| Crystal | Space group | System | expt. | Functional | Result |
|---|---|---|---|---|---|
| Cu2GaBS4 | I-4 | - | - | DFT (r2SCAN) | reciprocal of the direction-averaged inverse hole effective mass 0.915 m₀ |
| MgYGaGe2 | P3m1 | - | - | WC | volume per atom 21.3 Å³ per atom |
| chalcopyrite CuInS2 | I-42d | - | volume = 21.22 Å³/atom (diffraction) | hybrid DFT (HSE06) | volume per atom 21.5 Å³ per atom |
| low quartz (silica) | - | - | band gap = 9.3 eV (quartz, single crystal, 298 K, indirect) | GAM | theoretical energy gap 5.78 eV |
| TiOs2Sn | #225 | - | - | DFT (r2SCAN) | volume per atom 15.5 Å³ per atom |
| BSi2P | #122 | at 4 GPa | - | PBEsol+D3 | lowest ω_opt(Γ) (< 0 if imaginary) 186.9 cm-1 |
| MgAg2SnTe4 | I-4 | - | - | DFT (PBEsol) | a-axis length 6.407 Å; lattice constant c 12.71 Å; crystallographic density D_x 5.529 g/cm^3; average nearest-neighbor distance 2.751 Å |
| LuSc2InN4 | P4/mmm | - | - | PET-MAD-S 1.6 (machine-learned potential) | elastic stiffness c44 149.0 GPa; VRH Poisson's ratio 0.195; polycrystalline longitudinal sound velocity 7.101 km s⁻¹; speed of sound (shear waves, polycrystal) 4.370 km s⁻¹; Debye characteristic temperature from elastic data 624.6 K |